DFT results

formula; symmetry; system; method; remark; IP [eV]; measured
1T-stannic selenide; -; ultrathin sheet, 1 layer; PBE+D3(BJ); -; 6.0; -
hexagonal LiScS2; P-6m2; (11-20) surface plane, 4.3 Å film; DFT (PBEsol); -; 5.6; -
pyrite-type PtP2; Pa-3; (001) surface, 5.7 Å film; hybrid DFT (HSE06); -; 5.8; -
PbO; P4/nmm; sheet, 3 layers; rVV10; -; 4.4; -
trigonal ordered Mg0.25Zn0.75S; P3m1; (11-20) surface plane, 3.8 Å film; HSE06@PBE; -; 7.2; -
trigonal Cd2HgSeTe2; P3m1; (11-20) surface plane, 4.5 Å film; DFT (PBEsol); -; 5.3; -
monoclinic ZrSSe; C2/m; ultrathin sheet, 2 layers; PBE+D3(BJ); -; 5.7; -
rock salt nickelous oxide; -; (001) surface plane, 4.1 Å film; LDA+U; not the ground state; 4.7; NiO (Fm-3m): ionisation energy = 5.4 eV
rock-salt BaSe; Fm-3m; (110) surface, 9.4 Å film; DFT (r2SCAN); -; 4.1; BaSe (cubic, Fm-3m): ionisation energy = 4.7 eV (298 K, photoelectric threshold)
monoclinic Ga3AlP2As2; Cm; (010) surface plane, 7.9 Å film; HSE06@PBE; -; 5.7; -
Mo3Se4S2; -; sheet; DFT (PBEsol); -; 5.5; -
SrPbF4; R-3m; (11-20) surface, 4.1 Å film; DFT (PBE); -; 6.5; -
SnBiSbTe4; R3m; sheet, 1 layer; rev-vdW-DF2; -; 5.2; -
rhombohedral CdHfCl6; R3; ultrathin sheet, 1 layer; DFT (PBE); -; 8.0; -
rutile titanium(IV) oxide; P42/mnm; (110) surface plane, 13.0 Å film; DFT (LDA); -; 7.7; ionisation energy = 7.67 eV (single crystal, (110) face, UPS work function plus XPS valence-band edge)
trigonal GaAlNAs; P3m1; (11-20) surface plane, 5.3 Å film; DFT (PBEsol); -; 5.0; -